Q: What does vdW-DF2 give for Si<sub>2</sub>HCl<sub>5</sub> in P2<sub>1</sub>/c, monoclinic (under an applied pressure of 0.5 GPa)?
A: The volume is 25.1 Å³/atom.

Task: estimate the MACE-MPA-0 (machine-learned potential) result for trigonal CoPtNiSi6 in P3m1.
Answer: formation energy -0.41 eV/atom

Task: estimate the MACE-MPA-0 (machine-learned potential) result for WCoGe in Pnma, orthorhombic.
Answer: shear modulus (Hill average) 72.38 GPa, Young's modulus (Hill average) 197.2 GPa, Poisson's ratio (Hill average) 0.362, longitudinal speed of sound in a polycrystal 5.048 km/s, transverse speed of sound in a polycrystal 2.346 km/s and elastic Debye temperature 332.2 K

Task: estimate the r2SCAN result for ordered Fe<sub>2</sub>Si<sub>1.5</sub>Ge<sub>1.5</sub> in C222, orthorhombic (remark: doubtful: the gap is so narrow that the bands may be inverted).
Answer: hole mass (harmonic mean over directions) 0.385 m_e

Q: What does r2SCAN give for CrPt5 in Pm (+1.2% uniaxial strain along [010])?
A: The density of states within about 0.4 eV of the Fermi level is 1.113 states/eV per atom and the largest spin moment on one atom is 3.143 μB.

Q: What does HSE06 give for PtHg<sub>8</sub> in I4/mmm, tetragonal?
A: The theoretical band gap is 0.00 eV.

Q: What does r2SCAN give for SrVF<sub>6</sub> in C2/m, monoclinic (constrained to the SrMoF<sub>6</sub> lattice)?
A: The largest spin moment on one atom is 0.964 μB.

Q: What does HSE06 give for Co6Ge5Al in Cmmm?
A: The density of states within about 0.4 eV of the Fermi level is 0.181 states/eV per atom, the spin polarisation near the Fermi level is 21.87 % and the largest spin moment on one atom is 1.112 μB.

Q: What does LDA give for YGaBr<sub>6</sub> in Fm-3m, cubic?
A: The electron effective mass is 0.24 m_e.

Q: What does HSE06 give for YAlO2S in P4mm?
A: The volume is 14.5 Å³/atom.

Task: estimate the HSE06 result for C11b Cr<sub>2</sub>Al (uniaxial strain ∥ [001]: +1%).
Answer: theoretical band gap 0.00 eV

Task: estimate the BEEF-vdW result for CaPdIn<sub>4</sub> in Cmcm, orthorhombic.
Answer: density of states within about 0.4 eV of the Fermi level 0.383 states/eV per atom

Task: estimate the r2SCAN result for AgAuIn<sub>3</sub> in P2/m, monoclinic.
Answer: volume 23.1 Å³/atom

As measured, Sr3GeO (Pnma) at ambient pressure has a volume of 25.73 Å³/atom (diffraction).
Q: What does LDA give for Sr<sub>3</sub>GeO in Pnma, orthorhombic (under an applied pressure of 6 GPa)?
A: The volume is 22.2 Å³/atom.

Q: What does PBEsol give for ordered Ga<sub>0.5</sub>Al<sub>0.5</sub>N in C2/m, monoclinic?
A: The hole mass (harmonic mean over directions) is 0.633 m_e.

Q: What does PBEsol give for Ba<sub>2</sub>RuCoO<sub>6</sub> in Fm-3m, cubic?
A: The density of states within about 0.2 eV of the Fermi level is 0.870 states/eV per atom, the spin polarisation near the Fermi level is 18.20 %, the shear modulus (Hill average) is 71.75 GPa, the Young's modulus (Hill average) is 186.9 GPa, the elastic constant C11 is 221.0 GPa and the elastic constant C12 is 126.0 GPa.